{"compound": "ordered GaAs₀.₂₅P₀.₂₅Sb₀.₅", "space_group": "P-4m2, #115", "system": "superlattice with a 1 + 1 repeat", "method": "PET-OMat-S+D3(BJ) (machine-learned potential)", "B_0 [GPa]": 60}
{"compound": "siderite (FeCO3)", "space_group": "R-3c", "method": "DFT (r2SCAN)", "electronic density of states near the Fermi level (within about 0.4 eV) [states/eV per atom]": 0.515, "spin polarization near the Fermi level [%]": -100, "maximum site-projected spin moment [μ_B]": 3.669, "experiment": "ordered moment = 5 μB (calcite type, for Fe, neutron diffraction)"}
{"compound": "ZrSnS₂Se₂", "space_group": "C2, #5", "system": "superlattice with a 1 + 1 repeat", "method": "DFT-PBE", "mean separation ⟨d⟩ between zirconium and its 4 closest neighbors [Å]": 2.496, "mean separation ⟨d⟩ between tin and its 4 closest neighbors [Å]": 2.501}
{"compound": "ordered Ta₂Mo₀.₅W₀.₅Co", "space_group": "P4/nmm, #129", "system": "superlattice with a 2 + 2 repeat", "method": "DFT (LDA)", "magnetic moment per atom [Bohr magnetons per atom]": 0.2}
{"compound": "ordered NiSe₀.₅S₀.₅", "space_group": "R3m, #160", "system": "superlattice with a 2 + 2 repeat", "method": "DFT-PBEsol", "formation energy [eV atom⁻¹]": -0.4}
{"compound": "LaAgO₂", "space_group": "R-3m, #166", "method": "DFT-PBE", "remark": "doubtful", "directionally averaged hole effective mass (harmonic mean) [m0]": 1.322}
{"compound": "Th₂Sn₃Bi₃", "space_group": "R-3m, #166", "system": "superlattice with a 1 + 1 repeat", "method": "DFT (r2SCAN)", "ρ [g/cm^3]": 10.51, "⟨d_NN⟩ [Å]": 3.428, "cell length a [Å]": 6.856, "c [Å]": 16.85, "mean separation ⟨d⟩ between tin and its 12 closest neighbors [Å]": 3.432, "mean separation ⟨d⟩ between bismuth and its 12 closest neighbors [Å]": 3.432}
{"compound": "Al4N2PAs", "space_group": "Pm", "method": "rVV10", "electronic density of states near the Fermi level (within about 0.4 eV) [states/eV per atom]": 0.077}
{"compound": "InAl₂As₂P", "space_group": "P3m1, #156", "method": "HSEsol", "calculated bandgap energy [eV]": 2.1}
{"compound": "Pt₂Pd₃", "space_group": "Immm, #71", "method": "DFT (r2SCAN)", "remark": "doubtful", "electronic density of states near the Fermi level (within about 0.4 eV) [states/eV per atom]": 1.524}
{"compound": "MoSTe", "system": "nanosheet, bilayer, 180° twist, S above a hollow site", "method": "HSEsol", "calculated smallest valence-to-conduction band gap at the same k-point [eV]": 0.839}
{"compound": "ordered GaSe₀.₅S₀.₅", "system": "nanosheet, 2L, θ = 180°, S atop Ga", "method": "r2SCAN+rVV10", "remark": "doubtful", "E_vac − E_VBM [eV]": 5.8}
{"compound": "Ti2Ni2SiGe", "space_group": "R3m", "system": "1 + 1 superlattice", "method": "DFT-PBE", "formation energy [eV atom⁻¹]": -0.7}
{"compound": "PtSSe", "system": "sheet, two layers, turned 180°, S over Pt", "method": "hybrid DFT (HSE06)", "remark": "doubtful", "electron affinity χ [eV]": 4.0}
{"compound": "CdI₂ (cadmium(II) iodide)", "system": "nanosheet, bilayer, 0° twist, I atop I", "method": "HSE06@PBE", "calculated smallest valence-to-conduction band gap at the same k-point [eV]": 3.449}
{"compound": "C15 ZrV₂", "space_group": "Fd-3m, #227", "method": "DFT-PBEsol", "formation energy [eV atom⁻¹]": 0.0}
{"compound": "NiRuGeSi", "space_group": "P1, #1", "system": "superlattice with a 2 + 2 repeat", "method": "DFT-PBE", "ρ [g/cm^3]": 8.275, "⟨d_NN⟩ [Å]": 2.405, "cell length a [Å]": 4.695, "length of lattice vector b [Å]": 4.708, "c [Å]": 4.731, "mean separation ⟨d⟩ between ruthenium and its 13 closest neighbors [Å]": 2.706}
{"compound": "Mg₃In₃Si₂", "space_group": "Pm, #6", "method": "DFT-PBEsol", "remark": "doubtful: it includes the strain energy of another functional's geometry", "formation energy [eV atom⁻¹]": 0.1}
{"compound": "VNbAsP", "space_group": "Imm2, #44", "method": "DFT (r2SCAN)", "remark": "doubtful: it includes the strain energy of another functional's geometry", "formation energy [eV atom⁻¹]": -0.8}
{"compound": "ordered TlAl₀.₅Ga₀.₅SeTe", "space_group": "R3m, #160", "system": "superlattice with a 2 + 2 repeat", "method": "PBE+D3(BJ)", "electronic density of states near the Fermi level (within about 0.4 eV) [states/eV per atom]": 0.145}
{"compound": "ZrIn", "space_group": "Pnma", "method": "DFT-PBEsol", "formation energy [eV atom⁻¹]": -0.2}
{"compound": "LiBiSn2O6", "space_group": "R3", "method": "DFT-PBEsol", "conduction-band effective mass [m0]": 0.96}
{"compound": "ordered CuAl₀.₅In₀.₅O₂", "space_group": "P3m1, #156", "system": "superlattice with a 2 + 2 repeat", "method": "DFT-PBE", "remark": "doubtful", "electronic density of states near the Fermi level (within about 0.4 eV) [states/eV per atom]": 0.473, "spin polarization near the Fermi level [%]": -15.20}
{"compound": "Na₂O (disodium oxide)", "space_group": "Pn-3m, #224", "method": "DFT (LDA)", "average volume per atom [A^3/atom]": 20, "experiment": "Na2O (Fm-3m): volume = 14.25 Å³/atom (diffraction)"}
{"compound": "CdBr₂ (cadmium(II) bromide)", "system": "nanosheet, parallel-stacked bilayer, Br on top of Cd", "method": "GLLB-SC", "calculated bandgap energy [eV]": 5.1}
{"compound": "ordered Sn₀.₅Ge₀.₅SSe₀.₇₅Te₀.₂₅", "space_group": "P3m1, #156", "system": "superlattice with a 2 + 2 repeat", "method": "revPBE+D3(BJ)", "remark": "doubtful: it includes the strain energy of another functional's geometry", "formation energy [eV atom⁻¹]": -0.3}
{"compound": "ordered GaTe₀.₅Se₀.₅", "system": "nanosheet, bilayer, 180° twist, Te above a hollow site", "method": "r2SCAN+D3(BJ)", "remark": "doubtful", "E_vac − E_VBM [eV]": 5.7}
{"compound": "Ta2NbVC4", "space_group": "P-6m2", "system": "1 + 1 superlattice", "method": "DFT-PBE", "formation energy [eV atom⁻¹]": -0.2}
{"compound": "ordered AlSb₀.₅As₀.₅", "space_group": "P-4m2, #115", "system": "superlattice with a 1 + 1 repeat", "method": "mBJ", "directionally averaged hole effective mass (harmonic mean) [m0]": 0.255}
{"compound": "ordered AlSe₀.₅S₀.₅", "system": "nanosheet", "method": "revPBE+D3(BJ)", "remark": "doubtful", "electron affinity χ [eV]": 3.9}
{"compound": "MgSiS₃", "system": "nanosheet, bilayer, 0° twist, S atop S", "method": "rev-vdW-DF2", "remark": "doubtful", "vacuum work function [eV]": 5.2}
{"compound": "SnSTe", "system": "sheet, two layers, parallel, Te over Sn", "method": "rev-vdW-DF2", "electronic density of states near the Fermi level (within about 0.2 eV) [states/eV per atom]": 0.427, "binding energy per unit area between the two layers [J m-2]": 0.316}